compound & symmetry & system & method & remark & result & experiment \\
\hline
Mg$_{2}$TiAl & P4/mmm, #123 & - & PBEsol & - & elastic constant C13 41.51 GPa; elastic constant C33 132.4 GPa; elastic constant C44 66.76 GPa; Drude plasma energy (mean over directions) 3.836 eV; Drude plasma energy (in the basal plane) 4.114 eV; Drude plasma energy (along c) 3.208 eV & - \\
SrBeSbH & P3m1, #156 & +3% uniaxial strain along [0001], other dimensions held & SOGGA11 & without LO-TO splitting & top optical phonon 1406 cm⁻¹ & - \\
zinc-blende MgSe & F-43m & - & AM05 & - & volume 27 Å³ per atom & - \\
Pb4SSe2Te & R3m & - & PBEsol & - & volume 29 Å³ per atom & - \\
Sr$_{2}$Pt$_{2}$Ga & C2/m, #12 & - & MACE-MPA-0 (machine-learned potential) & - & volume 24 Å³ per atom & - \\
In2Se & P-3m1 & -1.5% biaxial strain in the (11-20) plane & MACE-MPA-0 (machine-learned potential) & - & volume 28 Å³ per atom & - \\
PdIn & Pm$\bar{3}$m, #221 & +2.25% uniaxial strain along [111], other dimensions held & r²SCAN & - & mean distance to the nearest neighbour 2.836 Å; shortest distance from In to its first shell of neighbours 2.836 Å; longest distance from In to its first shell of neighbours 2.893 Å & - \\
Hf$_{3}$NbC$_{2}$N$_{2}$ & Cmmm, #65 & - & PBEsol & - & energy of formation -1.3 eV per atom & - \\
TaRh$_{2}$ & Cmcm, #63 & -3.6% biaxial strain in the (010) plane & r²SCAN & - & volume 15 Å³ per atom & - \\
Al$_{2}$NP & P3m1, #156 & +1.6% biaxial strain in the (11-20) plane & HSEsol & - & energy relative to the unstrained cell 7.061 meV/atom; mean in-plane stress, positive in tension 4.068 GPa & - \\
Heusler MnCo2Si & Fm-3m & - & r²SCAN & - & net moment 1.2 μB per atom & saturation moment per atom = 1.25 μB (Heusler L2_1, low temperature magnetometry) \\
Ca$_{3}$Ag$_{2}$Cu & Cmmm, #65 & - & PBEsol & - & calculated band gap 0.0 eV & - \\